C14H10N4 (P-1): calculated and measured properties

Volume: calculated: r2SCAN+D3(BJ) 9.379 Å³/atom; r2SCAN+rVV10 9.29 Å³/atom; SevenNet-l3i5+D3(BJ) (machine-learned potential) 9.124 Å³/atom; rVV10 9.434 Å³/atom | expt.: 9.92 Å³/atom (296 K, diffraction)